First-principles data

HSE run on NaLi2AgI4 (Ama2, no. 40) finished: volume = 36.4 Å³ per atom
r2SCAN+D3(BJ) run on P4Se2S3 (C2/c, no. 15) finished: volume = 23.5 Å³ per atom
r²SCAN run on Fe10CoPt (P-1, no. 2) finished: volume = 12.0 Å³ per atom
LAK run on antifluorite Be2Si finished: volume = 12.3 Å³ per atom
SevenNet-0 (machine-learned potential) run on In3S4 (Fd-3m, no. 227), -2% biaxial strain parallel to (001) finished: volume = 25.1 Å³ per atom; vs measured: unstrained In3S4 (Fd-3m): volume = 22.02 Å³/atom (diffraction)
EAM (force field) run on Ag2PtCu4Al3 (P3m1, no. 156) finished: volume = 15.9 Å³ per atom
r²SCAN run on CsAgAu2Se2 (C2/m, no. 12), -0.8% biaxial strain parallel to (001) finished: volume = 32.3 Å³ per atom
GGA-PBEsol run on Pd12AuSn3 (P4/mmm, no. 123) finished: volume = 15.6 Å³ per atom
GGA-PBEsol run on LaFeSe3 (Pnma, no. 62), alternating spin-up and spin-down (110) planes finished: volume = 22.0 Å³ per atom
N12 run on Ba2TiNbO6 (P4/mmm, no. 123) finished: volume = 13.0 Å³ per atom
GGA-PBEsol run on SrCaS2O8 (R-3, no. 148) finished: volume = 12.8 Å³ per atom
GGA-PBEsol run on In3Al2As2Sb3 (Cm, no. 8), +2% biaxial strain parallel to (001) finished: volume = 30.3 Å³ per atom
GFN1-xTB (tight binding) run on B3N2As (P3m1, no. 156) finished: volume = 8.4 Å³ per atom
r²SCAN run on TiTa2Mo5 (I4/mmm, no. 139), uniaxial [110] strain of +0.8% finished: volume = 16.2 Å³ per atom
GGA-PBEsol run on NiCu10Al3 (P3m1, no. 156), at 4 gigapascals finished: volume = 11.7 Å³ per atom
SevenNet-l3i5 (machine-learned potential) run on CoPd (R-3m, no. 166), at 6 gigapascals finished: volume = 13.1 Å³ per atom
r²SCAN run on Cs3SO4H (P-43m) finished: volume = 23.7 Å³ per atom
r²SCAN run on ZnO (P3m1) finished: volume = 11.9 Å³ per atom; vs measured: ZnO (P63mc): volume = 11.90 Å³/atom (293 K, diffraction)
MACE-MPA-0 (machine-learned potential) run on hafnium orthosilicate (HfSiO4) (Cmmm, no. 65) finished: volume = 10.2 Å³ per atom; vs measured: HfSiO4 (I41/amd): volume = 10.73 Å³/atom (diffraction)
GGA-PBEsol run on Co4Fe3Ni (P-4m2, no. 115) finished: volume = 10.7 Å³ per atom
GGA-PBEsol run on MgZn7Se8 (I-42m, no. 121) finished: volume = 22.9 Å³ per atom
GGA-PBEsol run on CsNaBi2Ti4O12 (Amm2, no. 38) finished: volume = 13.6 Å³ per atom
GGA-PBEsol run on Rh2Cu7 (P-31m) finished: volume = 11.9 Å³ per atom
r2SCAN+rVV10 run on WPt2Co (Cmcm), at 2 GPa (remark: doubtful) finished: volume = 14.0 Å³ per atom
GFN1-xTB (tight binding) run on In3BP3As (Amm2) finished: volume = 22.7 Å³ per atom
PET-OMat-S (machine-learned potential) run on TaOsAgO6 (P312) finished: volume = 13.2 Å³ per atom
r2SCAN+D3(BJ) run on VSb3Te8 (R-3m) finished: volume = 31.3 Å³ per atom
GGA-PBEsol run on In5AlB2N8 (P3m1, no. 156), at 3 gigapascals finished: volume = 12.2 Å³ per atom
rVV10 run on VWS3Se (P3m1), at 4 GPa finished: volume = 17.7 Å³ per atom
PET-OMat-S (machine-learned potential) run on copper chromate (CuCrO4) (Cmcm, no. 63), uniaxial [100] strain of +1.6% finished: volume = 12.2 Å³ per atom
GGA-PBEsol run on Pd2Ni2GeTi (P4mm, no. 99) finished: volume = 13.6 Å³ per atom
HSE run on NiCu6 (C2/m), -0.75% uniaxial strain along [010] finished: volume = 11.7 Å³ per atom